GFN1-xTB (tight binding) predicts that CuAu-ordered GaAs$_{0.5}$P$_{0.5}$ (-3% (001) biaxial strain) has an elastic strain energy of 13.93 meV atom⁻¹ and an average in-plane stress (tensile positive) of -3.291 GPa. PBE0@PBE gives Ag$_{2}$TaNbO$_{6}$ (space group P4/mmm) a theoretical energy gap of 4.10 eV. rigid-ion Morse (force field) predicts that Mg$_{4}$ZrSnO$_{8}$ (space group P2/m) (+3% (001) biaxial strain) has an elastic strain energy of 12.16 meV atom⁻¹ and an average in-plane stress (tensile positive) of 4.741 GPa. Measurements on Fe (Im-3m) find a volume of 11.78 Å³/atom (diffraction). PET-MAD-S 1.6 (machine-learned potential) predicts that hcp Fe (space group P63/mmc) has a volume per atom of 9.8 Å³/atom. r²SCAN gives Mn$_{2}$CrO$_{4}$ (space group C2/c) a maximum local spin moment of 4.369 μB. When YTaO4 (P2/c) at ambient pressure is measured, the volume is 12.21 Å³/atom (diffraction). DFT-LDA gives YTaO$_{4}$ (space group P-4m2) (at a pressure of 7.5 GPa) a volume per atom of 10.6 Å³/atom. GGA-PBEsol predicts that HfZrTi$_{2}$S$_{8}$ (space group Pm) (remark: doubtful) has a directional harmonic mean hole mass ⟨1/m$_{h}$*⟩⁻¹ of 0.435 mₑ. GGA-PBE gives a nanosheet of VReS₄ (keeping the MoReS₄ lattice) an EA of 4.74 eV. PET-OMat-S (machine-learned potential) gives ordered Sn$_{0.0625}$Si$_{0.4375}$Ge$_{0.5}$ (space group Pm) (-1% (100) biaxial strain) an elastic strain energy of 2.218 meV atom⁻¹ and an average in-plane stress (tensile positive) of -1.518 GPa. PBEsol+D3(BJ) predicts that CdAlS$_{2}$Cl (space group P2/m) (at a pressure of 1.5 GPa) has a directional harmonic mean hole mass ⟨1/m$_{h}$*⟩⁻¹ of 0.888 mₑ. MACE-MPA-0 (machine-learned potential) gives BiAs3Se2Te4 (space group Imm2) a lowest zone-centre optic mode frequency (negative when imaginary) of -53.48 cm-1. GGA-PBE gives Ba$_{2}$Al$_{4}$AsP$_{3}$ (space group P2$_{1}$) ([100] axis strained uniaxially by -1.5%) a volume per atom of 25.0 Å³/atom. Measurements on unstrained BaFe2As2 (phase not stated) find a band gap of 0 eV (a metal, no gap). GGA-PBE predicts that ThCr2Si2-type BaFe$_{2}$As$_{2}$ (-0.75% (110) biaxial strain) (remark: doubtful) has a theoretical energy gap of 0.00 eV. GFN1-xTB (tight binding) predicts that rock-salt SiC has a total-energy difference E − E_Pmma of 262.6 meV atom⁻¹. r2SCAN+rVV10 gives Ir$_{2}$Cu (space group I4/mcm) an electronic density of states near the Fermi level (within about 0.2 eV) of 1.233 states/eV per atom. DFT-LDA gives δ-TiH2 (space group Fm-3m) an electronic density of states near the Fermi level (within about 0.2 eV) of 0.554 states/eV per atom and a mean magnitude of the group velocity on the Fermi surface of 1.973 10⁵ m/s. When unstrained NiO (R-3m) is measured, the band gap is 4.0 eV (powder, O K-edge x-ray emission and absorption). HSE gives NiO (space group P4$_{2}$/mmc) ([100] axis strained uniaxially by -1%) a theoretical minimum vertical band gap of 2.269 eV. LDA (VWN) predicts that Sr₂LaRuO₆ (space group R-3) (+3% isotropic strain within the (11-20) plane) (remark: doubtful: the gap is so narrow that the bands may be crossed or inverted) has a theoretical energy gap of 0.11 eV. GGA-PBEsol predicts that FeCoPtNi (space group Pmmm) has a maximum first-shell bond length around nickel of 2.585 Å. PBE0@PBE predicts that H$_{2}$TaNbO$_{6}$ (space group R3) has a theoretical minimum vertical band gap of 5.449 eV. r²SCAN predicts that HgTe (space group P6$_{3}$mc) has a lowest zone-centre optic mode frequency (negative when imaginary) of 20.41 cm-1. PET-MAD-S 1.6 (machine-learned potential) predicts that GaInPSb (space group R3m) ([0001] axis strained uniaxially by +1.6%) has a volume per atom of 27.4 Å³/atom. MACE-MPA-0+D3(BJ) (machine-learned potential) predicts that ordered Hg$_{0.5}$Zn$_{0.5}$S (space group P6$_{3}$mc) ([11-20] axis strained uniaxially by +2.4%) has an elastic strain energy of 2.123 meV atom⁻¹ and a longitudinal stress in uniaxial tension (+) or compression (−) of 1.249 GPa. GGA-PBE predicts that In$_{3}$Ga$_{3}$WO$_{12}$ (space group R3) (-1% (0001) biaxial strain) has a theoretical minimum vertical band gap of 2.166 eV.